Simulation summary

At the PBEsol level, RbAlSe2 (R-3m) shows an isotropically averaged refractive index n(λ → ∞) of 2.490.
According to PBEsol, 2H-CuAlO2 ((11-20) biaxial strain, ε = -2%) has a cell volume per atom of 10 Å3/atom. In the lab, unstrained CuAlO2 (P63/mmc) shows a volume of 9.99 Å³/atom (diffraction).
At the LDA level, InB5P6 (R3, rhombohedral) shows a cell volume per atom of 13 Å3/atom.
At the PBEsol level, Rb2CsTeH (P4/mmm, tetragonal) shows a m_h* (harmonic average over directions) of 0.629 m_e, a G_Hill of 10.01 GPa, a Hill Young's modulus E_H of 24.25 GPa, an elastic constant C11 of 30.81 GPa and an elastic constant C12 of 8.69 GPa.